Computed values

r²SCAN+U gives Ba4Mn4(P2NO6)(P2O7)3 in P1 a ΔHf of -2.69 eV per atom.

DFT-r2SCAN predicts that Lu2 O2 Te1 in I4/mmm, tetragonal has a ΔHf of -3.15 eV per atom.

HSEsol gives O18 Sr5 Tl1 Zn12 in Pm, monoclinic a ΔHf of -1.84 eV per atom.

DFT-r2SCAN predicts that Li3NbO4 in I-42m has a ΔHf of -2.58 eV per atom.

r²SCAN+U predicts that Mg10 Ni3 O16 in C2/m, monoclinic has a ΔHf of -2.37 eV per atom.

DFT-r2SCAN gives La10 Na1 Rh6 Ru4 Si9 in I4mm, tetragonal a ΔHf of -0.83 eV per atom.

DFT-r2SCAN predicts that Be1 Ir1 in Pm-3m, cubic has a ΔHf of -0.58 eV per atom.

DFT-r2SCAN predicts that Al1 Fe1 Ir3 Li1 in Amm2, orthorhombic has a ΔHf of -0.46 eV per atom.

Measurements on Co2TiGe (Fm-3m) find a formation enthalpy of -237.2 kJ/mol (powder, 298 K, high-temperature direct synthesis calorimetry). DFT-r2SCAN predicts that L21 Co2TiGe has a ΔHf of -0.50 eV per atom.

DFT-r2SCAN predicts that Ca3 Ge5 La2 in Cmcm, orthorhombic has a ΔHf of -0.81 eV per atom.

r²SCAN+rVV10 predicts that YBi2O6 in I4/mmm has a ΔHf of -1.78 eV per atom.

DFT-r2SCAN predicts that Ba1 Ga1 Mg4 in Pmma, orthorhombic has a ΔHf of -0.17 eV per atom.